Computed values

Experiment gives CuGaO2 (rhombohedral delafossite, R-3m) a highest zone-centre phonon of 729 cm⁻¹ (Raman spectroscopy). Calculations on 2H-CuGaO2 in P63/mmc with PBEsol (remark: without LO-TO splitting) yield a top zone-centre optical mode of 749 cm-1.

Calculations on gamma-Si3N4 in Fd-3m with r2SCAN (remark: doubtful) yield an orientationally averaged effective hole mass (harmonic average) of 0.752 m₀.

Calculations on ordered PdVGe₀.₅Si₁.₅ in Pm with PBE (remark: doubtful) yield an average DOS within approximately ±0.2 eV of the Fermi level of 0.337 states/eV per atom.

With r2SCAN, we obtain for Ba2RuPbO6 in P4/mmm a V/N of 15 Å³ per atom.

In the lab, VSi2 (P6422) shows a volume of 12.82 Å³/atom (diffraction). With PET-MAD-S 1.6 (machine-learned potential), we obtain for C40 VSi₂ a V/N of 12 Å³ per atom.

Calculations on YSc2AlN4 in Cccm with PET-OMAD-S (machine-learned potential) yield a formation energy from the elements of -1.7 eV per atom.

With SCAN, we obtain for ordered Ta₀.₅Nb₀.₅Sb in Pc (remark: doubtful: it includes the strain energy of another functional's geometry) a formation energy from the elements of -0.1 eV per atom.

With PBEsol, we obtain for InGa₃Al₂P₆ (indium gallium aluminum phosphide) in R3 (-1% uniaxial deformation along [1-100]) (remark: doubtful) an electron effective mass m* of 0.14 m₀.